Compound	Space group	experiment	Functional	Largest local spin magnetic moment μ_spin [μ_B]
AgInMn2Te4	I-42m, no. 121	-	DFT-LDA	4.593
CoO6V2	C2/m, no. 12	ordered moment 4.77 μB (for Co, including a large orbital part, at 4 K, by neutron diffraction, on a powder)	DFT (PBEsol)	2.362